Simulation summary

In the lab, unstrained CdCu2SiS4 (Pmn21) shows an optical gap of 2.52 eV (at an unstated temperature, by diffuse reflectance spectroscopy).
Task: estimate the GW (G0W0 from r2SCAN) result for wurtz-stannite CdCu₂SiS₄ (under uniaxial strain of -0.75% in the [010] direction) (remark: doubtful: the differences between the cells may be largely numerical noise or rounding).
Answer: calculated Eg (direct) 1.887 eV

Q: What does HSE06 give for TiBaLi₂O₄ (space group I4̄2m, no. 121) (under uniaxial strain of -0.75% in the [001] direction)?
A: The calculated Eg (direct) is 6.298 eV.